Calculations on YbGa3 [P63/mmc] with r2SCAN meta-GGA yield a V/N of 18.9 Å³ per atom. With HSE06 hybrid DFT, we obtain for Cd3 O2 S1 [Cmc2_1] a V/N of 18.8 Å³ per atom. Calculations on Na3 S12 Sc7 [C2/m] with r2SCAN meta-GGA yield a V/N of 20.6 Å³ per atom. Calculations on Li1 Sn2 [P4/mmm] with r2SCAN meta-GGA yield a V/N of 23.0 Å³ per atom. As measured, O5 Ta2 (Pmmm) has a volume of 12.73 Å³/atom (diffraction). With HSE06 hybrid DFT, we obtain for O5 Ta2 [I-4] a V/N of 13.7 Å³ per atom. With DFT (PBEsol), we obtain for Ga1 Ge1 La1 Ru2 [I4mm] a V/N of 18.3 Å³ per atom. In the lab, LiRhGa2 (Fm-3m) shows a volume of 13.55 Å³/atom (diffraction). Calculations on Heusler LiRhGa2 with r2SCAN meta-GGA yield a V/N of 13.6 Å³ per atom. With r2SCAN meta-GGA, we obtain for C2 Mo1 Sc1 [P6_3/mmc] a V/N of 11.1 Å³ per atom. With vdW-DF-cx, we obtain for KTl3F4 [P4mm] a V/N of 20.8 Å³ per atom. Calculations on H1 I3 K4 [R3m] with r2SCAN meta-GGA yield a V/N of 43.1 Å³ per atom. Experimentally, HfZn2 (Fd-3m) has a volume of 16.34 Å³/atom (diffraction). With DFT (PBEsol), we obtain for C15 HfZn2 [Fd-3m] a V/N of 15.8 Å³ per atom. With r2SCAN meta-GGA, we obtain for Ag1 H2 Na1 S2 [P3m1] a V/N of 19.1 Å³ per atom. With DFT (PBEsol), we obtain for ordered W0.2Mo0.8Te0.8Se1.2 [Cm] a V/N of 22.3 Å³ per atom. Calculations on Cl6 Eu2 Sn1 [I4/mmm] with r2SCAN+rVV10 yield a V/N of 27.1 Å³ per atom. Calculations on Li4 Ru1 [I4/m] with r2SCAN meta-GGA yield a V/N of 14.3 Å³ per atom. Calculations on As1 Cu1 Zn1 [F-43m] with r2SCAN+rVV10 yield a V/N of 16.4 Å³ per atom.